Calculated properties

We ran HSE on the (110) surface plane of RhPdZnAl (P4mm) (10.7 Å film) (remark: doubtful: it includes the strain energy of another functional's geometry) and found that its surface energy per unit area is 1.64 J/m².

We ran GGA-PBEsol on Rb2Hg3Sn2S8 (P-1) and found that its transverse sound velocity vt of the polycrystalline aggregate is 1.214 km s⁻¹ and its θD from the mean sound velocity is 133.1 K.

When the (100) surface plane of Ti2Pt2In (P4/mbm) (11.0 Å film) is calculated with vdW-DF-C09, the electronic density of states near the Fermi level (within about 0.2 eV) is 1.020 states/eV per atom.

We ran r²SCAN on the (10-10) surface plane of TiCrAs (P-62m) (11.4 Å film) (remark: doubtful) and found that its magnetic moment is 0.53 Bohr magnetons per atom.

When Hf at the Co position (Hf_{Co}) in L21 TiCo2Al (1 in 16) is calculated with DFT-LDA (remark: doubtful: it includes the strain energy of another functional's geometry), the substitutional energy is 3.20 eV.

When the (11-20) surface plane of rhombohedral KO3I (R3m) (9.2 Å film) is calculated with r²SCAN, the theoretical band gap Eg is 3.58 eV. Experimentally, bulk KO3I (P1) has an optical gap of 4.02 eV (single crystal, 298 K, optical absorption edge).

When a neutral Se-on-Na antisite in Na2BaSiSe4 (I-42m) (32-atom cell) is calculated with r²SCAN, the theoretical max. energy gap near EF is 0.904 eV and the theoretical occupied-unoccupied gap is 0.000 eV.

When Mn at the Mo position (Mn_{Mo}) (site 1 of 2) in Ta4NbMo2C7 (Cm) (1 in 6) is calculated with r²SCAN, the electronic density of states near the Fermi level (within about 0.4 eV) is 0.362 states/eV per atom, the near-EF spin polarization is 2.78 %, the total spin moment per cell is 3.804 μ_B and the highest spin moment of any atom is 3.346 μ_B.

We ran DD-r²SCANH on FeZrBr6 (C2/m) and found that its theoretical occupied-unoccupied gap is 3.705 eV and its highest spin moment of any atom is 3.721 μ_B.

We ran HSEsol on the (001) surface of BaYBi (I4/mmm) (9.1 Å film) and found that its WF is 1.92 eV.

We ran HSE on the (0001) surface plane of Nb2W3Mo4 (P-3m1) (16.6 Å film) and found that its WF is 4.07 eV.

When As at the Se position (As_{Se}) in a sheet of Th2S2SeH2 (1 in 4) is calculated with r²SCAN+D4, the theoretical max. energy gap near EF is 2.538 eV and the theoretical occupied-unoccupied gap is 0.226 eV.

When tetragonal CuRh2O4 is calculated with BEEF-vdW, the electronic density of states near the Fermi level (within about 0.4 eV) is 0.859 states/eV per atom, the near-EF spin polarization is -23.80 % and the highest spin moment of any atom is 0.275 μ_B. Measurements on it find an ordered moment of 0.56 μB (tetragonally distorted spinel, powder, for Cu, 4 K, neutron scattering).

When Ca at the Sr position (Ca_{Sr}) (next to 4 In and 3 Sn) in Sr2InSn (P21/m) (1 in 16) is calculated with HSE12s, the electronic density of states near the Fermi level (within about 0.4 eV) is 0.442 states/eV per atom.

When the (100) surface plane of RbAu2AsS4 (I222) (9.3 Å film) is calculated with GAM, the E_vac − E_VBM is 5.53 eV.

We ran GGA-PBEsol on Ti2Ru5Al3 (P2/m) (remark: without LO-TO splitting) and found that its highest Γ-point phonon frequency is 355 cm-1.

We ran r²SCAN on In2Ga2PSb3 (Amm2) and found that its lattice constant a is 4.345 Å, its unit cell dimension b is 8.767 Å and its lattice parameter c is 12.42 Å.

We ran MACE-MPA-0 (machine-learned potential) on Sc2ZnAl3 (P63/mmc) and found that its C44 is 61.91 GPa, its ν_VRH is 0.214, its polycrystalline longitudinal sound velocity is 6.966 km s⁻¹, its transverse sound velocity vt of the polycrystalline aggregate is 4.201 km s⁻¹ and its θD from the mean sound velocity is 529.1 K.

We ran GGA-PBEsol on ScNi2Sb (P63/mmc) and found that its theoretical band gap Eg is 0.00 eV.

We ran HSE on neutral interstitial Li (Li_{i}) in Y6UO12 (R-3) (38-atom cell, from the pure elements) (remark: doubtful: it includes the strain energy of another functional's geometry) and found that its formation enthalpy is -1.35 eV.

When Li at the Si position (Li_{Si}) in pyrochlore In2Si2O7 (1 in 8) is calculated with HISS (remark: doubtful: the run may have ended in a false, metastable or unconverged electronic or spin state), the theoretical max. energy gap near EF is 2.303 eV and the theoretical occupied-unoccupied gap is 0.000 eV.

We ran LAK on the (11-20) surface plane of KNaGe2As2 (P3m1) (5.7 Å film) and found that its theoretical minimum direct band gap is 1.360 eV.

When the (10-10) surface plane of TlNO2 (P3121) (11.1 Å film) is calculated with DFT-LDA, the E_vac − E_VBM is 5.36 eV.

We ran GGA-PBEsol on the (11-20) surface plane of Ag5Al3 (R3m) (5.8 Å film) and found that its WF is 4.21 eV.

When TiCo6Sn6 (P6/mmm) is calculated with GGA-PBEsol, the compression modulus is 156 GPa.

When TeO3 (C2/m) is calculated with r²SCAN+D3(BJ), the atomic volume is 13.6 Å³/atom. As measured, TeO3 (R-3c) has a volume of 11.27 Å³/atom (diffraction).

When the (110) surface plane of Nb3Ir4Zn (P4/mmm) (6.1 Å film) is calculated with GGA-PBEsol, the surface energy per unit area is 2.79 J/m².

We ran r²SCAN on vanadium at the Zr position in ZrIrGa5 (P4/mmm) (1 in 4) and found that its electronic density of states near the Fermi level (within about 0.4 eV) is 0.378 states/eV per atom, its near-EF spin polarization is 11.76 %, its total spin moment per cell is 2.398 μ_B and its highest spin moment of any atom is 2.035 μ_B.

We ran HSE on the (010) surface plane of CsInBr3 (P-1) (22.5 Å film) and found that its theoretical minimum direct band gap is 3.707 eV.

We ran BEEF-vdW on the (11-20) surface of KBS2 (R-3c) (7.8 Å film) and found that its theoretical minimum direct band gap is 2.627 eV.

When a neutral Rh-site vacancy (V_{Rh}) (site 1 of 3) in CaY2Rh9 (C2/m) (36-atom cell) is calculated with HISS, the electronic density of states near the Fermi level (within about 0.4 eV) is 0.551 states/eV per atom.

We ran r²SCAN+rVV10 on AgCu (R-3m) and found that its formation energy from the elements is 0.10 eV atom⁻¹.